Calculated properties

triclinic Al4GaN3As2 (#1) was studied in DFT-r2SCAN, where its atomic volume equals 14.5 Å^3/atom. monoclinic TaNi6Cu5 (#10) was studied in DFT-r2SCAN, where its atomic volume equals 11.4 Å^3/atom. Nb2WGe2 (P4/mbm) was studied in DFT-PBEsol, where its atomic volume equals 15.9 Å^3/atom. Au2SnBi (Pmmn) was studied in r2SCAN+SOC, where its atomic volume equals 24.3 Å^3/atom. Within MACE-MPA-0 (machine-learned potential), orthorhombic Sr2ZnP2 (#72) is found to have an atomic volume of 25.4 Å^3/atom. triclinic NbSe2IBr (#2) was studied in r2SCAN+rVV10, where its atomic volume equals 28.0 Å^3/atom. hexagonal Ag3Sn (#194) was studied in MACE-MPA-0 (machine-learned potential), where its atomic volume equals 19.5 Å^3/atom. Experimentally, Ag3Sn (Pmmn) has a volume of 18.49 Å³/atom (diffraction). BiVO4 (Pbcn) was studied in DFT-r2SCAN, where its atomic volume equals 13.3 Å^3/atom. In the lab, BiVO4 (Pbcn) shows a volume of 13.44 Å³/atom (diffraction).